First-principles data

Al3 Pt5 (space group Pbam), +2.4% biaxial strain in the (001) plane by DFT (PBEsol) => volume 15 Å³/atom
fluorite TiO2 (space group Fm-3m) by DFT (PBEsol) => volume 9 Å³/atom [measured: TiO2 (P42/mnm): volume = 10.39 Å³/atom (diffraction)]
Al3 Co1 Cu1 Ni1 (space group Cmcm) by DFT (PBEsol) => volume 12 Å³/atom
Co3NiCu4 (space group C2), -0.5% biaxial strain in the (100) plane by DFT (PBEsol) => volume 11 Å³/atom
Co1 Cu1 Ge2 Mn2 (space group P-6m2) by MACE-MPA-0 (machine-learned potential) => volume 13 Å³/atom
Al1 Cu6 Ge1 (space group Pmm2) by DFT (PBEsol) => volume 12 Å³/atom
Co1 Cu1 La1 Si2 (space group I-4m2) by PET-OMat-S (machine-learned potential) => volume 17 Å³/atom
Hf2 N7 Ti5 (space group C2/m), C2/m order with 52% unlike pairs by PET-OMat-S (machine-learned potential) => volume 10 Å³/atom
lithium gallium telluride (space group R3m) by optB88-vdW => volume 30 Å³/atom
Li2TaNbO6 (space group R3) by DFT (PBEsol) => volume 11 Å³/atom
Ba1 Cd1 O8 W2 (space group I-4) by DFT-LDA => volume 14 Å³/atom
As3 Ga3 In1 Sb1 (space group Amm2) by MACE-MPA-0 (machine-learned potential) => volume 27 Å³/atom
Mn1 O5 Pr2 Sr1 (space group I4/mcm) by PBE+U => volume 15 Å³/atom
2H delafossite silver aluminate, +1% biaxial strain in the (0001) plane by CHGNet 0.3.0 (machine-learned potential) => volume 12 Å³/atom [measured: unstrained AgAlO2 (P63/mmc): volume = 11.09 Å³/atom (diffraction)]
Co3Cu2 (space group P3m1), -2% biaxial strain in the (0001) plane by MEAM (force field) => volume 11 Å³/atom
C1 Hf1 Si1 Ti1 (space group Pmn21), -2.4% biaxial strain in the (001) plane by DFT (PBEsol) => volume 13 Å³/atom